Computed values

ordered InGa0.5Al0.5O3 (P-6m2) by HSE06 hybrid DFT → theoretical least direct gap 3.90 eV, density 6.29 g/cm³, energy above competing phases 21 meV/atom
thorium diselenide (Pnma) by HSE06 hybrid DFT → theoretical least direct gap 1.13 eV
RbNbB2O6 (Cc) by HSE06 hybrid DFT → theoretical least direct gap 5.20 eV
SbIO6 (R3) by HSE06 hybrid DFT → theoretical least direct gap 4.18 eV
β-Pb3(PO4)2 (R-3m) by HSE06 hybrid DFT → theoretical least direct gap 4.78 eV
strontium hydride iodide (P4/nmm) by HSE06 hybrid DFT → theoretical least direct gap 4.19 eV
NaGeTaO5 (C2/c) by HSE06 hybrid DFT → theoretical least direct gap 5.25 eV, density 5.69 g/cm³, energy above competing phases -31 meV/atom
Cs3HgAsS (P63mc) by HSE06 hybrid DFT → theoretical least direct gap 2.13 eV, theoretical band gap with spin-orbit coupling 1.81 eV
CdAlSbS (R3m) by HSE06 hybrid DFT → theoretical least direct gap 1.05 eV
CsLiTe (P63/mmc) by HSE06 hybrid DFT → theoretical least direct gap 2.74 eV, density 3.93 g/cm³
NaGaS2 (C2/c) by HSE06 hybrid DFT → theoretical least direct gap 3.74 eV
ScKrF3 (Pm-3m) by rev-vdW-DF2 → theoretical least direct gap 4.17 eV
BaGeP2S6 (P21) by HSE06 hybrid DFT → theoretical least direct gap 3.53 eV
cubic barium zirconate by HSE06 hybrid DFT → theoretical least direct gap 4.98 eV, density 6.23 g/cm³, energy above competing phases -48 meV/atom; vs observed: smallest direct gap 5.3 eV (cubic perovskite, Gamma-Gamma), density 6.26 g/cm³ (pycnometry)
half-Heusler LiMgP by r2SCAN meta-GGA → theoretical least direct gap 3.11 eV
CsCuO2 (Cmcm) by HSE06 hybrid DFT → theoretical least direct gap 3.29 eV
Na2Tl2OBr2 (I4/mmm) by HSE06 hybrid DFT → theoretical least direct gap 3.21 eV
Hg3PoBr4 (P1) by HSE06 hybrid DFT → theoretical least direct gap 2.31 eV
CaSb2Te4 (R-3m) by HSE06 hybrid DFT → theoretical least direct gap 0.78 eV
Hf3F11 (P1) by r2SCAN meta-GGA → theoretical least direct gap 1.76 eV
strontium tetraborate (Pmn21) by HSE06 hybrid DFT → theoretical least direct gap 9.59 eV
CuAlGeS4 (I-4) by HSE06 hybrid DFT → theoretical least direct gap 2.89 eV
ordered Ba0.5Ca0.5S (R-3m) by HSE06 hybrid DFT → theoretical least direct gap 3.55 eV
Cs2Bi2GeTe5 (R3m) by HSE06 hybrid DFT → theoretical least direct gap 1.73 eV
Si2H (R-3m) by HSE06+D3 → theoretical least direct gap 2.66 eV, density 1.91 g/cm³, energy above competing phases 60 meV/atom
KBiO2 (C2/c) by HSE06 hybrid DFT → theoretical least direct gap 2.62 eV
Cs2CuInCl6 (R3m) by rev-vdW-DF2 → theoretical least direct gap 0.89 eV
TlSbP2Se6 (P21) by r2SCAN+rVV10 → theoretical least direct gap 1.30 eV; vs observed: band gap 1.68 eV (powder, diffuse reflectance)
orthorhombic Y2TiO5 (Pnma) by HSE06 hybrid DFT → theoretical least direct gap 5.40 eV, density 4.76 g/cm³, energy above competing phases -29 meV/atom
Mn2SnS4 (Cmmm) by HSE06 hybrid DFT → theoretical least direct gap 1.95 eV
NaBi5S8 (C2/m) by HSE06 hybrid DFT → theoretical least direct gap 1.46 eV, theoretical band gap with spin-orbit coupling 0.74 eV
tungsten oxytribromide (Immm) by HSE06 hybrid DFT → theoretical least direct gap 1.28 eV